DFT results

formula  space group  method  bulk modulus B<sub>0</sub> [GPa]  measured
Mo<sub>10</sub>Nb<sub>3</sub>Ta<sub>2</sub>Ti  #38  MACE-MPA-0 (machine-learned potential)  267  -
ordered K<sub>0.5</sub>Na<sub>0.5</sub>TaS<sub>3</sub>  #8  PBEsol  36  -
BiSb<sub>3</sub>Te<sub>6</sub>  #11  PBEsol  27  BiSb3Te6 (alloy, R-3m): bulk modulus 39 GPa (ultrasonic pulse-echo)
chalcopyrite silver indium ditelluride  -  LDA  53  bulk modulus 29.6 GPa (chalcopyrite)
CoFe<sub>5</sub>Pt<sub>4</sub>  #47  r2SCAN  211  -
Cd<sub>6</sub>S<sub>9</sub>SeTe<sub>2</sub>Zn<sub>6</sub>  #157  MACE-MPA-0 (machine-learned potential)  51  -
ordered BeGeP<sub>0.5</sub>As<sub>1.5</sub>  #5  SevenNet-0 (machine-learned potential)  66  -
zircon scandium orthovanadate  -  r2SCAN  164  bulk modulus 178 GPa (zircon, 300 K, high-pressure powder XRD)
Al<sub>6</sub>As<sub>6</sub>BiGaInSb  #8  PET-MAD-S 1.6 (machine-learned potential)  60  -
ordered TiIn<sub>0.5</sub>Al<sub>0.5</sub>  #123  PBEsol  115  -
As<sub>5</sub>Ga<sub>6</sub>Sb  #157  PET-MAD-S 1.6 (machine-learned potential)  61  -
OsRuP4  P2/m  PBEsol  217  -
FeMo<sub>2</sub>Ta<sub>3</sub>  #123  r2SCAN  224  -
N<sub>8</sub>Sc<sub>5</sub>Ti<sub>3</sub>  #166  PBEsol  245  -
CsTlZn2Sb2  P-3m1  PBEsol  31  -
Cu<sub>2</sub>In<sub>3</sub>Y<sub>3</sub>  #189  PET-OMat-S (machine-learned potential)  63  -